Simulation summary

Task: estimate the PET-MAD-S 1.6 (machine-learned potential) result for ScTlGe (F-43m, cubic).
Answer: V/N 25.5 Å³ per atom

Q: What does GFN1-xTB (tight binding) give for Ge3Si7 (Cm, monoclinic) (-1.6% strain applied along the [010] axis)?
A: The V/N is 22.5 Å³ per atom.

Q: What does PET-OMAD-S (machine-learned potential) give for TiVC2 (R-3m) (+1% biaxial strain in the (11-20) plane)?
A: The V/N is 9.4 Å³ per atom.

Q: What does MACE-MPA-0 (machine-learned potential) give for Zn4SbB3O10 (Cm)?
A: The V/N is 12.1 Å³ per atom.

Q: What does GGA-PBEsol give for Ag3Pd3AuSb (Pmmm, orthorhombic)?
A: The V/N is 16.3 Å³ per atom.

Q: What does PBE+D3(BJ) give for Sn2S3Se (Cm, monoclinic) (42% unlike-species pairs, Cm ordering)?
A: The V/N is 23.3 Å³ per atom.

Task: estimate the MACE-MPA-0 (machine-learned potential) result for TaSi5C6 (P3m1, trigonal).
Answer: V/N 11.2 Å³ per atom

Q: What does rSCAN give for InCuSnBi (P3m1)?
A: The V/N is 25.2 Å³ per atom.

Experimentally, BaSi2 (P6/mmm) at ambient pressure has a volume of 26.87 Å³/atom (diffraction).
Task: estimate the GGA-PBEsol result for BaSi2 (P6/mmm, hexagonal) (under 2 GPa).
Answer: V/N 23.4 Å³ per atom

Task: estimate the GGA-PBE result for TaNb3O8 (C2/m, monoclinic) (+1% strain applied along the [100] axis).
Answer: V/N 12.0 Å³ per atom

Measurements on YPt3 (Pm-3m) find a volume of 16.93 Å³/atom (diffraction).
Q: What does SevenNet-0 (machine-learned potential) give for L12 YPt3?
A: The V/N is 17.6 Å³ per atom.

Q: What does GGA-PBE give for LuYAl2O6 (Pmma) (Pmma order with 67% unlike pairs)?
A: The V/N is 10.2 Å³ per atom.

Q: What does PET-MAD-S 1.6 (machine-learned potential) give for Cd4SeTe3 (R-3m)?
A: The V/N is 26.9 Å³ per atom.

Q: What does PET-OMat-S (machine-learned potential) give for Mn2Fe2CoNi3 (P4mm, tetragonal) (+3% biaxial strain parallel to (001))?
A: The V/N is 11.4 Å³ per atom.

Q: What does PBE+D3 give for BiSbSeTe2 (R3m)?
A: The V/N is 31.6 Å³ per atom.

Task: estimate the DFT-LDA result for Al6N2As3Sb (P3m1).
Answer: V/N 18.7 Å³ per atom

Task: estimate the PET-OMat-S (machine-learned potential) result for Hf2TiC3 (P2/m) (-3.6% biaxial strain in the (001) plane).
Answer: V/N 11.2 Å³ per atom

Task: estimate the GGA-PBE result for ScMnNi4In2 (R-3m, rhombohedral).
Answer: V/N 14.7 Å³ per atom

Q: What does SevenNet-0 (machine-learned potential) give for Ga4PAsSb2 (Cm, monoclinic) (-0.8% biaxial strain parallel to (001))?
A: The V/N is 25.5 Å³ per atom.

Q: What does GGA-PBE give for SrYGaO4 (I4mm, tetragonal)?
A: The V/N is 12.9 Å³ per atom.

As measured, SnO (P4/nmm) has a volume of 18.13 Å³/atom (296 K, diffraction).
Q: What does rev-vdW-DF2 give for SnO (Fm-3m, cubic)?
A: The V/N is 17.1 Å³ per atom.

Task: estimate the GGA-PBEsol result for HfTiO4 (P4/mmm).
Answer: V/N 9.9 Å³ per atom

Task: estimate the DFT-LDA result for CaPbPt3O8 (R3m).
Answer: V/N 13.5 Å³ per atom

Task: estimate the PBE+D3(BJ) result for HfSnSe4 (P2/m, monoclinic).
Answer: V/N 25.2 Å³ per atom

In experiments on unstrained SiO2 (P3221), the volume is 12.55 Å³/atom (diffraction).
Q: What does Vashishta (force field) give for SiO2 (Pccn, orthorhombic) (+1% biaxial strain parallel to (100))?
A: The V/N is 13.7 Å³ per atom.

Q: What does PET-OMat-S (machine-learned potential) give for SnSi2Ge3 (P3m1, trigonal) (-0.8% biaxial strain parallel to (11-20))?
A: The V/N is 24.2 Å³ per atom.

Task: estimate the GGA-PBE result for VAl3O6 (R3) (-2% biaxial strain in the (0001) plane).
Answer: V/N 9.0 Å³ per atom

Task: estimate the SCAN result for TaVWC2 (R3m, rhombohedral).
Answer: V/N 11.3 Å³ per atom

Q: What does MACE-MPA-0 (machine-learned potential) give for Cu2Zn3O5 (R3m, rhombohedral)?
A: The V/N is 12.1 Å³ per atom.

When Ta2C (P-3m1) is measured, the volume is 13.77 Å³/atom (293 K, diffraction).
Task: estimate the GGA-PBEsol result for Ta2C (R-3m, rhombohedral).
Answer: V/N 13.7 Å³ per atom

Q: What does GGA-PBEsol give for Mg3Lu (Pm-3m)?
A: The V/N is 23.9 Å³ per atom.

Experimentally, unstrained WP2 (C2/m) has a volume of 14.60 Å³/atom (diffraction).
Task: estimate the GGA-PBEsol result for monoclinic WP2 (-0.5% biaxial strain parallel to (010)).
Answer: V/N 14.4 Å³ per atom